SnPb2Se2Te (100) surface (Immm), 6.5 Å thick film / r2SCAN (remark: doubtful) / work function φ: 4.18 eV
zinc blende Si0.5Ge0.5 (110) surface, H-passivated thin film, t = 9.8 Å / r2SCAN / nucleus-to-nucleus film thickness excluding hydrogen atoms: 7.787 Å / smallest separation between two non-hydrogen atoms: 2.383 Å
Zr3Au4Pb2 (P-62m) / SevenNet-l3i5 (machine-learned potential) / elastic constant C11: -120.5 GPa / elastic constant C12: 334.2 GPa / elastic constant C13: 82.17 GPa / elastic constant C33: 90.83 GPa / elastic constant C44: 24.45 GPa / highest zone-center phonon frequency of the computed cell: 142.9 cm-1
K4PtNiH4 (110) surface (P4/mmm), 11.4 Å thick film / PBEsol / ionization potential: 2.36 eV
GeSi5 (Pmma), boron at the silicon position (site 2 of 5), 1 in every 40 substituted / GFN1-xTB (tight binding) / calculated largest spacing between adjacent energy levels near the Fermi level: 0.222 eV / calculated HOMO-LUMO gap: 0.000 eV
Cr2Se2Te (R3m), sheet, 3 layers / TPSS / magnetic moment: 1.20 μB per atom
ZrTiN (100) surface (Pmn21), 4.8 Å thick film / r2SCAN / near-Fermi-level density of states (DOS, window half-width ≈ 0.2 eV): 0.962 states/eV per atom
O3-NaScO2 (R-3m), neutral Sc vacancy, 28-atom cell / BLYP / calculated largest spacing between adjacent energy levels near the Fermi level: 4.184 eV / calculated HOMO-LUMO gap: 0.000 eV
ordered Ga0.8Al0.2Sb (Imm2) / PBEsol (remark: doubtful: the gap is so narrow that the bands may be inverted) / electron effective mass: 0.02 m_0
ordered GaTe0.5Se0.5 (R3m), atomically thin sheet, 1L / PBE+D3(BJ) / calculated direct gap E_g,dir: 1.251 eV; vs observed: GaTe0.5Se0.5 (alloy, monoclinic, C2/m): band gap = 1.8 eV (nanostructure, photoluminescence)
Ba2TiSnO6 (Fm-3m) / HSEsol (remark: doubtful: it includes the strain energy of another functional's geometry) / excess enthalpy over a mechanical mixture of Pm-3m BaTiO3 and Pm-3m BaSnO3: -8.161 meV per atom
GaAl2Sb3 (Imm2), (010) surface, 19.8 Å film / PBE / mean nearest-neighbour distance: 2.688 Å / extent of the slab's atomic coordinates along the surface normal: 18.17 Å / smallest interatomic separation: 2.666 Å
TiSi, (001) film, about 10 Å thick, with C for the outermost Si / LDA / work function φ: 3.44 eV
ordered Sn0.2Ge0.8S0.2Te0.8 (010) surface (Cm), 6.3 Å thick film / LDA / ionization potential: 5.16 eV
HfZr2N3 (I4/mmm) / revTPSS / near-Fermi-level density of states (DOS, window half-width ≈ 0.4 eV): 0.305 states/eV per atom
YInN2 (P4/mmm) / PBE (remark: doubtful) / near-Fermi-level density of states (DOS, window half-width ≈ 0.2 eV): 0.025 states/eV per atom
ordered Ge0.5Si0.5O2 (001) surface (P21), 21.4 Å thick film / PBE / surface formation energy: 1.46 J m⁻²
ordered Sn0.5Ge0.5S0.75Te0.25 (Pm), atomically thin sheet, 1L / LDA (remark: doubtful) / electron affinity: 4.51 eV
FeNiP4 (110) surface (P2/m), 10.0 Å thick film / PBEsol (remark: doubtful) / near-Fermi-level density of states (DOS, window half-width ≈ 0.2 eV): 0.264 states/eV per atom
Ga2NP (P3m1) / r2SCAN / near-Fermi-level density of states (DOS, window half-width ≈ 0.4 eV): 0.062 states/eV per atom
wurtzite BP (P63mc), (10-10) surface, 5.5 Å film / HSE06 / electron affinity: 4.24 eV
eulytine (Bi4Si3O12), neutral silicon on the bismuth site, simulation box of 38 atoms / PBE / total magnetic moment per cell: 1 Bohr magnetons / maximum atom-resolved spin moment: 0.326 Bohr magnetons
In2GaP3 (Cm) / MACE-MPA-0 (machine-learned potential) / mean atomic volume: 24.7 Å³/atom
ZnAlGaSe4 (I-4) / PBEsol / harmonic average of the effective mass of holes over crystal directions: 0.333 m_0
cubic AlSb / HSE06@PBE / calculated direct gap E_g,dir: 1.934 eV; vs observed: smallest direct gap = 2.27 eV (300 K)
cubic Na3SbSe4, neutral antimony on the sodium site, vs. pure elements, 32 atoms/cell / PBEsol / formation energy: 2.25 eV
rock salt ScN / r2SCAN / calculated E_gap: 0.33 eV; vs observed: band gap = 0.9 eV
Ni2Au (C2/m) / MACE-MPA-0 (machine-learned potential) / ΔE_f: 0.16 eV per atom
P2Se3 (P21/c), sheet, 3 layers / r2SCAN+D3(BJ) / calculated direct gap E_g,dir: 1.948 eV
BaCu2As2 (I4/mmm), palladium at the copper position, 1 in every 10 substituted / r2SCAN / ΔE_sub: -0.49 eV
NaOH (Pbcm), neutral hydrogen vacancy, vs. pure elements, 24 atoms/cell / PBEsol+D3(BJ) (remark: doubtful: it includes the strain energy of another functional's geometry) / formation energy: 3.05 eV
rock-salt AgCl (Fm-3m), (001) surface, 8.4 Å film / PBEsol (remark: doubtful: it includes the strain energy of another functional's geometry) / surface formation energy: 0.25 J m⁻²